Computed values

monoclinic ordered In₀.₅Al₀.₅N (space group Cm) was studied in GGA-PBEsol, where its electron effective mass equals 0.17 mₑ.
Within GGA-PBE, hexagonal NiSe (space group P63/mmc) is found to have an average volume per atom of 15.5 Å³/atom. Experiment gives NiSe (P63/mmc) a volume of 15.51 Å³/atom (diffraction).
Within rev-vdW-DF2, tetragonal PtNi₄Cu₅ (space group P4/mmm) is found to have a largest local spin magnetic moment μ_spin of 0.263 μB.
trigonal GaAl₂Bi₃ (space group P3m1) was studied in GGA-PBEsol (remark: doubtful), where its D(E) averaged from about 0.2 eV below to about 0.2 eV above E_F equals 0.029 states/eV per atom.
CsCl-type CsBr (space group Pm-3m) was studied in PBEsol+D3, where its average volume per atom equals 37.4 Å³/atom.
Within LCBOP (force field), hexagonal diamond (carbon) (under biaxial strain of +2% in the (0001) plane) (remark: without LO-TO splitting) is found to have an ω_max(Γ) of 1280 1/cm. Measurements on unstrained C (diamond, Fd-3m) find a highest zone-centre phonon of 1332 cm⁻¹ (single crystal, Raman).
Within GGA-PBEsol, cubic Cd₂AuAg (space group Fm3̄m) is found to have a lowest zone-centre optic mode frequency (negative when imaginary) of 84.94 1/cm.
trigonal ordered Cd₂MnS₁.₅Se₁.₅ (space group P3m1) was studied in r²SCAN, where its formation energy equals -0.84 eV per atom.
Within rSCAN, cubic Te (tellurium) (space group Pm3̄m) (under biaxial strain of +2% in the (001) plane) (remark: doubtful) is found to have a strain energy of 7.915 meV atom⁻¹.
Within SevenNet-0 (machine-learned potential), hexagonal ZrSiC₂ (space group P6₃mc) is found to have an average volume per atom of 13.4 Å³/atom.
CuAu-ordered Ga₀.₅Al₀.₅N was studied in GGA-PBE, where its calculated band gap equals 2.87 eV.
trigonal WTaSe₃Te (space group P3m1) was studied in LDA+SOC (remark: doubtful: it includes the strain energy of another functional's geometry), where its formation energy equals -0.54 eV per atom.
Within GGA-PBE, AgAuCuSn (space group P3m1) (remark: doubtful) is found to have a Fermi-surface average of v_F of 9.578 10⁵ m/s.
monoclinic InGaAlAs₃ (space group Cm) was studied in GGA-PBEsol (remark: without LO-TO splitting), where its ω_max(Γ) equals 347 1/cm.
orthorhombic PtSi (space group Pnma) (-2.25% biaxial strain in the (010) plane) was studied in revTPSS, where its D(E) averaged from about 0.2 eV below to about 0.2 eV above E_F equals 0.222 states/eV per atom.
Within GGA-PBEsol, monoclinic Ti₂W₂Cu (space group Cm) (+2% axial strain in the [010] direction) is found to have a length of lattice vector a of 9.505 Å, a b-axis length of 3.299 Å, a c of 6.721 Å, a ρ_calc of 11.57 g/cm³, an average nearest-neighbour interatomic distance of 2.657 Å and a minimum first-shell coordination distance d_min of Ti of 2.674 Å.